First-principles data

compound  symmetry  case  functional  remark  result  lab value
Gd9ZnGa2  Cmmm  -  GGA-PBEsol  without LO-TO splitting  highest phonon wavenumber at q = 0 (without LO–TO splitting) 150 1/cm  -
Sc₃AgZn₂  P3̄m1, no. 164  -  r²SCAN  -  electronic DOS in a window of about ±0.2 eV centered on the Fermi energy 0.734 states/eV per atom  -
Ba₂TaGeO₆  P4/mmm, no. 123  fixed Ba₂TaSnO₆ cell  GGA-PBEsol  -  B_0 104 GPa  -
Au₂HgSiS₃Te  Cm, no. 8  -  HSE  -  computed minimum vertical band gap 0.991 eV  -
Fe₂AsI  R3m, no. 160  at 1.5 GPa  r²SCAN+rVV10  -  magnetization M 1.30 μB/atom  -
Al₂Se₃S₂  Cm, no. 8  -  mTASK  -  m_e* 0.80 mₑ  -
Zn₂Al₂N₂SO  Pm, no. 6  -  PBE0-1/3  -  computed electronic band gap 3.46 eV  -
Sc2Cu2Al2InSn  Cmmm  +1.5% biaxial strain in the (100) plane  HSE  -  electronic DOS in a window of about ±0.2 eV centered on the Fermi energy 0.362 states/eV per atom; strain energy 4.564 meV per atom; mean in-plane stress σ_∥ (positive = tensile) 2.543 GPa  -
Ba2Bi2O5  Ima2  -  r²SCAN  -  m_e* 0.82 mₑ  -
C₈H₁₄O₄  P1, no. 1  (010) biaxial strain, ε = -0.5%  HSE06+D3(BJ)  doubtful: the cell may not be fully relaxed  computed minimum vertical band gap 6.892 eV; harmonic average of the effective mass of holes over crystal directions 3.189 mₑ  -
CeGa  Cmcm  -1% biaxial strain in the (001) plane  rMS-RPBEl  -  magnetization M 0.55 μB/atom  -
Ti3Sn  Cmcm  -  r²SCAN  -  formation energy from the elements -0.33 eV/atom  -
L10 AuCu  P4/mmm, no. 123  -  SevenNet-l3i5 (machine-learned potential)  -  volume per atom 15.0 Å³ per atom  volume = 14.39 Å³/atom (diffraction)
MgCd3SSe3  P3m1  -1.5% biaxial strain in the (0001) plane  SevenNet-0 (machine-learned potential)  -  volume per atom 27.8 Å³ per atom  -
BeZnSeTe  Pmm2, no. 25  (010) biaxial strain, ε = -3%  r²SCAN  -  lowest q = 0 optical phonon frequency ν_opt (minus sign if imaginary) 84.40 1/cm; ε_∞ (isotropic average) 6.824; directionally averaged long-wavelength refractive index 2.612  -
Sc₂AsSe  Pmmn, no. 59  -  HSE  -  volume per atom 20.3 Å³ per atom  -